Q: What does vdW-DF-cx give for tsumoite (BiTe)?
A: The formation energy per atom is -0.2 eV per atom.
Measurements on it find a formation enthalpy of -34 kJ/mol (298 K, EMF of concentration cells).

Q: What does HSE06 hybrid DFT give for Cu₂CdSiS₄ (Pmn2₁)?
A: The formation energy per atom is -0.7 eV per atom.

Task: estimate the r2SCAN+rVV10 result for La₃Sn (P6₃/mmc).
Answer: formation energy per atom -0.6 eV per atom

Task: estimate the r2SCAN meta-GGA result for Zr₄MoSb (P3̄m1).
Answer: formation energy per atom -0.1 eV per atom